Computed values

Q: What does MACE-MPA-0 (machine-learned potential) give for Ni4PdPt [F-43m, cubic]?
A: The lowest optical-branch frequency at the BZ center (negative for an imaginary mode) is 58.73 cm^-1.

Task: estimate the PBEsol result for Li2MgGeSe3S [P1].
Answer: lowest optical-branch frequency at the BZ center (negative for an imaginary mode) 66.47 cm^-1, average high-frequency dielectric constant 5.258 and long-wavelength refractive index n∞ averaged over polarisation directions 2.293

Task: estimate the r2SCAN result for In3BNSb3 [R3m, rhombohedral].
Answer: V/N 25.2 Å³/atom

Task: estimate the r2SCAN result for Ca3SbBr2Cl [P4/mmm, tetragonal].
Answer: formation energy -2.07 eV/atom

Task: estimate the PBEsol result for GaRu2Ca2Si [P4mm, tetragonal].
Answer: V/N 20.2 Å³/atom

Q: What does r2SCAN give for ScSe [P63/mmc, hexagonal]?
A: The formation energy is -1.82 eV/atom.

Q: What does r2SCAN give for HfZrN [Pmn21]?
A: The mean density of states in a window of roughly ±0.2 eV centred on EF is 0.413 states/eV per atom, the direction-averaged ωp is 3.867 eV and the bulk resistivity × MFP, directional mean is 15.44 10⁻¹⁶ Ω m².

Q: What does WC give for GaZr4Si [I422, tetragonal]?
A: The mean density of states in a window of roughly ±0.2 eV centred on EF is 0.745 states/eV per atom.

Task: estimate the SevenNet-0 (machine-learned potential) result for Ba3OS2 [P-3m1, trigonal].
Answer: single-crystal elastic constant C44 29.52 GPa, Poisson's ratio (Voigt–Reuss–Hill average) 0.317, vL (polycrystal) 4.081 km s⁻¹, aggregate shear-wave velocity VS 2.111 km s⁻¹ and elastic Debye temperature θD 228.4 K

Q: What does optB88-vdW give for TeSe2 [C2/m, monoclinic] (under uniaxial strain of +2% in the [001] direction)?
A: The elastic strain energy is 1.587 meV atom⁻¹ and the axial stress under uniaxial loading (tensile positive) is 0.918 GPa.

Q: What does LDA (VWN) give for Zr4GeSi [I422, tetragonal] (under biaxial strain of -1.5% in the (100) plane)?
A: The mean density of states in a window of roughly ±0.2 eV centred on EF is 0.494 states/eV per atom.

Task: estimate the r2SCAN result for Li6AsSb [P-6m2].
Answer: unit-cell parameter a 4.515 Å, cell length c 8.058 Å, theoretical density 2.782 g/cm3 and mean distance to the closest neighbouring atom 2.595 Å

Task: estimate the evGW0@r2SCAN result for Al2Sc3N5 [R-3m, rhombohedral] (under biaxial strain of +2% in the (0001) plane).
Answer: calculated min. direct gap 3.075 eV

Task: estimate the BEEF-vdW result for GaBrI2 [Cm, monoclinic] (remark: without LO-TO splitting).
Answer: highest optical phonon frequency at Γ 284 cm^-1

Task: estimate the OFR2 result for AuPtIrMn [Pmmm, orthorhombic].
Answer: mean density of states in a window of roughly ±0.4 eV centred on EF 0.878 states/eV per atom and largest local spin magnetic moment μ_spin 3.814 μ_B

In the lab, unstrained AlAs (F-43m) shows a volume of 22.67 Å³/atom (diffraction).
Task: estimate the GFN1-xTB (tight binding) result for NiAs-type AlAs [P63/mmc] (+2.4% biaxial strain in the (0001) plane) (remark: doubtful: it relaxed to a cell whose proportions differ from the given one's by over 8%).
Answer: V/N 17.3 Å³/atom

Task: estimate the PBEsol result for ZnAgCuSiSTe3 [P1, triclinic].
Answer: V/N 25.0 Å³/atom

Q: What does PET-OMAD-S (machine-learned potential) give for Mg4ZnCd3Al4 [P-43m]?
A: The lowest optical-branch frequency at the BZ center (negative for an imaginary mode) is 66.34 cm^-1.

Q: What does PBEsol give for La2CuSiAl6 [P4mm]?
A: The V/N is 19.5 Å³/atom.

Experiment gives unstrained SiC (R3m) a volume of 10.36 Å³/atom (diffraction).
Q: What does PBEsol give for SiC [I212121, orthorhombic] (under biaxial strain of -1% in the (001) plane)?
A: The V/N is 10.7 Å³/atom.

Q: What does DD-RSH-CAM give for Al5As4Sb [I-4, tetragonal] (ε = +1.6% along [001], all other strain components zero)?
A: The calculated min. direct gap is 2.344 eV.

Task: estimate the GAM result for SnTi2Hf [Pmmm, orthorhombic].
Answer: V/N 19.4 Å³/atom

Task: estimate the PBEsol result for CdRbP [P4/nmm, tetragonal].
Answer: CBM effective mass 0.10 mₑ

Task: estimate the PET-OMat-S (machine-learned potential) result for Ag2V3 [Fmmm, orthorhombic].
Answer: V/N 15.3 Å³/atom

Q: What does r2SCAN+D4+SOC give for CuCd5 [P4/mmm, tetragonal]?
A: The mean density of states in a window of roughly ±0.2 eV centred on EF is 0.348 states/eV per atom.

Q: What does PBEsol give for Lu4SnC2P [P-6m2]?
A: The single-crystal elastic constant C33 is 202.0 GPa, the single-crystal elastic constant C44 is 66.77 GPa, the Poisson's ratio (Voigt–Reuss–Hill average) is 0.223, the vL (polycrystal) is 4.332 km s⁻¹, the aggregate shear-wave velocity VS is 2.585 km s⁻¹ and the elastic Debye temperature θD is 321.1 K.

Q: What does HSE06 give for GaTiCa [P4/nmm, tetragonal]?
A: The calculated energy band gap is 0.00 eV.

Q: What does PBEsol give for Zn2Ga2Sn [P-3m1]?
A: The bulk resistivity × MFP, c direction is 6.094 10⁻¹⁶ Ω m².

Q: What does HSE06 give for Cd2K2SPo2 [C2/m, monoclinic]?
A: The mean K–neighbor distance (2 nearest neighbors) is 3.163 Å.

Task: estimate the PBEsol result for W5Ta2 [I4/mmm, tetragonal].
Answer: V/N 16.2 Å³/atom

Task: estimate the PET-OMat-S (machine-learned potential) result for AlTaTi2C2 [P63mc, hexagonal] (remark: without LO-TO splitting).
Answer: highest optical phonon frequency at Γ 649 cm^-1

Q: What does WC give for GaInCu2S4 [I-4, tetragonal]?
A: The formation energy is -0.57 eV/atom.